crystal, symmetry, system, functional, result, experiment
Ge3Si3N8, Pm, -0.5% biaxial strain in the (100) plane, PBEsol, lattice constant a 7.829 Å; lattice constant b 2.978 Å; c-axis lattice parameter 7.805 Å; density 4.343 g/cm^3; mean nearest-neighbour (NN) spacing 1.759 Å; shortest N–neighbor distance in the first coordination shell 1.725 Å, -
Pb2CaTa3O9, P4/mmm, +1% biaxial strain in the (001) plane, PBEsol, lattice constant a 4.063 Å; c-axis lattice parameter 12.01 Å; density 9.557 g/cm^3; mean nearest-neighbour (NN) spacing 2.169 Å; shortest O–neighbor distance in the first coordination shell 1.964 Å; distance from oxygen to the furthest atom in its first coordination sphere 2.034 Å, -
KNi2PBr, I4mm, at 2 GPa, PBE, lattice constant a 3.640 Å; c-axis lattice parameter 14.78 Å; density 4.535 g/cm^3; mean nearest-neighbour (NN) spacing 2.523 Å; shortest Ni–neighbor distance in the first coordination shell 2.182 Å; distance from nickel to the furthest atom in its first coordination sphere 2.182 Å, -
Co4GeSi3, R3, -, r2SCAN, lattice constant a 6.254 Å; c-axis lattice parameter 7.713 Å; density 7.485 g/cm^3; mean nearest-neighbour (NN) spacing 2.310 Å; shortest Co–neighbor distance in the first coordination shell 2.299 Å; distance from cobalt to the furthest atom in its first coordination sphere 2.760 Å, -
orthorhombic GaIn3AsSb3, "Pmm2, No. 25", -, PBEsol, lattice constant a 4.459 Å; lattice constant b 4.459 Å; c-axis lattice parameter 12.64 Å; density 5.643 g/cm^3; mean nearest-neighbour (NN) spacing 2.702 Å, -
rhombohedral VNb2TaN4, "R3m, No. 160", external pressure of 3 GPa, PBE, lattice constant a 3.077 Å; c-axis lattice parameter 29.94 Å; density 9.614 g/cm^3; mean nearest-neighbour (NN) spacing 2.153 Å; shortest V–neighbor distance in the first coordination shell 2.069 Å; distance from vanadium to the furthest atom in its first coordination sphere 2.152 Å, -
matlockite-type SrFBr, "P4/nmm, No. 129", -, PBE, lattice constant a 4.232 Å; c-axis lattice parameter 7.595 Å; density 4.554 g/cm^3; mean nearest-neighbour (NN) spacing 2.770 Å, "a = 4.217, c = 7.337 Å"
tetragonal Pb3Fe2Lu12, "I4/mmm, No. 139", -, PBE, lattice constant a 9.511 Å; c-axis lattice parameter 9.815 Å, -
LuCo4B, P6/mmm, spins ferromagnetic, PBEsol, lattice constant a 4.871 Å; c-axis lattice parameter 6.754 Å; density 10.09 g/cm^3; mean nearest-neighbour (NN) spacing 2.212 Å, "LuCo4B (CeCo4B type, P6/mmm): a = 4.95 Å (298 K)"
tetragonal AlGaCo2, "P4/mmm, No. 123", -, PBEsol, lattice constant a 2.836 Å; c-axis lattice parameter 5.643 Å; density 7.853 g/cm^3; mean nearest-neighbour (NN) spacing 2.451 Å; shortest Ga–neighbor distance in the first coordination shell 2.449 Å; distance from gallium to the furthest atom in its first coordination sphere 2.449 Å, -
rhombohedral Sn2RbKO3, "R-3m, No. 166", -, PBE, lattice constant a 6.166 Å; c-axis lattice parameter 15.12 Å; density 4.104 g/cm^3; mean nearest-neighbour (NN) spacing 2.362 Å, -
Al4C2Ge, R3m, at 1.5 GPa, PBE, lattice constant a 3.216 Å; c-axis lattice parameter 33.70 Å; density 3.377 g/cm^3; mean nearest-neighbour (NN) spacing 2.128 Å; shortest C–neighbor distance in the first coordination shell 1.884 Å; distance from carbon to the furthest atom in its first coordination sphere 2.129 Å, -
orthorhombic MoW3O12, "Amm2, No. 38", uniaxial [010] strain of -1.2%, r2SCAN, lattice constant a 5.343 Å; lattice constant b 10.49 Å; c-axis lattice parameter 7.988 Å; density 6.225 g/cm^3; mean nearest-neighbour (NN) spacing 1.817 Å; shortest O–neighbor distance in the first coordination shell 1.718 Å, -
orthorhombic AlInAsSb, "Pmm2, No. 25", -, PBE, lattice constant a 4.354 Å; lattice constant b 4.401 Å; c-axis lattice parameter 6.191 Å; density 4.739 g/cm^3; mean nearest-neighbour (NN) spacing 2.617 Å; shortest Sb–neighbor distance in the first coordination shell 2.680 Å, -
cubic AgCu3I4, "P-43m, No. 215", -, r2SCAN, lattice constant a 6.154 Å; density 5.742 g/cm^3; mean nearest-neighbour (NN) spacing 2.645 Å, -
trigonal tellurium, "P3221, No. 154", uniaxial [1-100] strain of -3%, PBE+D3(BJ), lattice constant a 4.224 Å; c-axis lattice parameter 6.021 Å; density 6.701 g/cm^3; mean nearest-neighbour (NN) spacing 2.918 Å; shortest Te–neighbor distance in the first coordination shell 2.918 Å; distance from tellurium to the furthest atom in its first coordination sphere 2.926 Å, "unstrained Te (hexagonal-rhombohedral, P3121): density = 6.24 g/cm³ (293 K); unstrained Te (trigonal, P3121): a = 4.457, c = 5.929 Å (300 K)"
KTiPCl, R3m, -3% uniaxial strain along [0001], PBEsol, lattice constant a 3.735 Å; c-axis lattice parameter 21.35 Å; density 2.963 g/cm^3; mean nearest-neighbour (NN) spacing 2.658 Å; shortest Cl–neighbor distance in the first coordination shell 2.734 Å; distance from chlorine to the furthest atom in its first coordination sphere 2.734 Å, -
Nb3VO8, Cmmm, -, r2SCAN, lattice constant a 6.707 Å; lattice constant b 6.769 Å; c-axis lattice parameter 6.070 Å; density 5.516 g/cm^3; mean nearest-neighbour (NN) spacing 2.000 Å; shortest V–neighbor distance in the first coordination shell 1.986 Å, -
Mn5NiSnGe, Amm2, -, PBE, lattice constant a 4.208 Å; lattice constant b 5.331 Å; c-axis lattice parameter 9.214 Å; density 8.430 g/cm^3; mean nearest-neighbour (NN) spacing 2.506 Å, -
hexagonal In2Mn9Ho, "P63/mmc, No. 194", -, PBE, lattice constant a 5.124 Å; c-axis lattice parameter 15.58 Å, -
Sb2S3, R-3m, -1% biaxial strain in the (0001) plane, PBE+D3(BJ), lattice constant a 3.844 Å; density 4.811 g/cm^3; mean nearest-neighbour (NN) spacing 2.698 Å; shortest S–neighbor distance in the first coordination shell 2.656 Å; distance from sulfur to the furthest atom in its first coordination sphere 2.864 Å, "unstrained Sb2S3 (black, Pnma): density = 4.6 g/cm³ (298 K)"
orthorhombic selenium tetrafluoride, "P212121, No. 19", -, PBE+D3(BJ), lattice constant a 5.274 Å; lattice constant b 5.713 Å; c-axis lattice parameter 10.65 Å; density 3.208 g/cm^3; mean nearest-neighbour (NN) spacing 1.795 Å, -
Fe8PtNi3, P-3m1, -, PBEsol, lattice constant a 2.544 Å; c-axis lattice parameter 24.82 Å; density 9.764 g/cm^3; mean nearest-neighbour (NN) spacing 2.493 Å; shortest Fe–neighbor distance in the first coordination shell 2.476 Å; distance from iron to the furthest atom in its first coordination sphere 2.678 Å, -
orthorhombic Ti2ZrBa3O9, "Cmmm, No. 65", uniaxial [100] strain of -3%, PBE, lattice constant a 5.601 Å; lattice constant b 17.43 Å; c-axis lattice parameter 4.146 Å; density 6.094 g/cm^3; mean nearest-neighbour (NN) spacing 2.161 Å; shortest O–neighbor distance in the first coordination shell 1.956 Å, -
NbLuSe4, -, "2D sheet, uniaxial ΔL/L0 = -0.75% along the in-plane direction orthogonal to a shortest lattice vector", PBE, lattice constant a 3.712 Å; lattice constant b 6.583 Å; mean nearest-neighbour (NN) spacing 2.635 Å; out-of-plane distance between the outermost atoms 3.230 Å; shortest Se–neighbor distance in the first coordination shell 2.591 Å; distance from selenium to the furthest atom in its first coordination sphere 2.781 Å, -
orthorhombic Zn2MgO3, "Imm2, No. 44", -, PBE, lattice constant a 3.278 Å; lattice constant b 9.798 Å; c-axis lattice parameter 4.598 Å; density 4.566 g/cm^3; mean nearest-neighbour (NN) spacing 1.991 Å; shortest O–neighbor distance in the first coordination shell 1.980 Å, -
trigonal Mo2W2SeTe7, "P3m1, No. 156", -3% equibiaxial strain in (0001), rev-vdW-DF2, lattice constant a 3.399 Å; c-axis lattice parameter 28.36 Å; density 8.963 g/cm^3; mean nearest-neighbour (NN) spacing 2.687 Å; shortest Mo–neighbor distance in the first coordination shell 2.709 Å; distance from molybdenum to the furthest atom in its first coordination sphere 2.711 Å, -
monoclinic Nb4Ta2HfN7, "Cm, No. 8", +1% equibiaxial strain in (001), PBE, lattice constant a 10.47 Å; lattice constant b 3.135 Å; c-axis lattice parameter 9.511 Å; density 10.81 g/cm^3; mean nearest-neighbour (NN) spacing 2.191 Å; shortest Ta–neighbor distance in the first coordination shell 2.116 Å, -
monoclinic AuNi, "C2/m, No. 12", -3% equibiaxial strain in (100), PBEsol, lattice constant a 9.543 Å; lattice constant b 2.683 Å; c-axis lattice parameter 4.348 Å; density 15.98 g/cm^3; mean nearest-neighbour (NN) spacing 2.500 Å; shortest Ni–neighbor distance in the first coordination shell 2.430 Å, -
cubic RuNbLaKO6, "F-43m, No. 216", -, PBEsol, lattice constant a 7.886 Å; density 6.339 g/cm^3; mean nearest-neighbour (NN) spacing 2.131 Å; shortest Nb–neighbor distance in the first coordination shell 1.966 Å; distance from niobium to the furthest atom in its first coordination sphere 1.966 Å, -
orthorhombic Zr2Cr4Si5, "Ibam, No. 72", -, PBE, lattice constant a 7.596 Å; lattice constant b 16.10 Å; c-axis lattice parameter 4.955 Å, "a = 7.635, b = 16.125, c = 5.001 Å (diffraction, on the paper's own axes)"
ZrSnSe4, C2/m, -1% uniaxial strain along [001], r2SCAN+D3(BJ), lattice constant a 13.91 Å; lattice constant b 3.802 Å; c-axis lattice parameter 6.622 Å; density 5.591 g/cm^3; mean nearest-neighbour (NN) spacing 2.692 Å; shortest Se–neighbor distance in the first coordination shell 2.686 Å, -